DFT results

| Formula | Symmetry | Theory | Remark | Result | experiment |
|---|---|---|---|---|---|
| HfTi5Mo2Ga4 | C2/m | vdW-DF2 | - | electronic density of states near the Fermi level (within about 0.4 eV) 0.629 states/eV per atom | - |
| K2PdF3Br | Amm2 | OFR2 | - | calculated bandgap 1.11 eV | - |
| Al2P2Se5S | Cm | HLE16 | doubtful | orientationally averaged effective hole mass (harmonic average) 0.687 m₀ | - |
| PtSO4 | I-4 | SCAN | - | V/N 12.0 Å3/atom | - |
| B2 CoZr | Pm-3m | AM05 | not the ground state | V/N 15.5 Å3/atom | volume = 16.29 Å³/atom (diffraction) |
| Cs2Ga2SeTe3 | C2 | DFT-PBEsol | - | isotropic aggregate VS 1.380 km/s; Debye temperature derived from elastic moduli 137.9 K | - |
| rhombohedral Al4C3 | R-3m | PBEsol on HSE06 bands+SOC | - | hole mobility perpendicular to the c axis at 300 K 29.88 cm² V⁻¹ s⁻¹; c-axis hole mobility at 300 K 11.59 cm² V⁻¹ s⁻¹; average μh in the strain plane at 300 K 20.73 cm² V⁻¹ s⁻¹; μh,⊥ (⊥ to strained plane, T = 300 K) 29.88 cm² V⁻¹ s⁻¹ | - |
| TiAgZnAl | Pmmm | DFT-PBEsol | - | isotropic aggregate VS 2.714 km/s; Debye temperature derived from elastic moduli 363.0 K | - |